Calculated properties

[vdW-DF3-opt2] rhombohedral dipotassium monoxide (R-3m, No. 166): atomic volume = 23 Å³ per atom; vs lab value: K2O (Fm-3m): volume 22.22 Å³/atom (diffraction)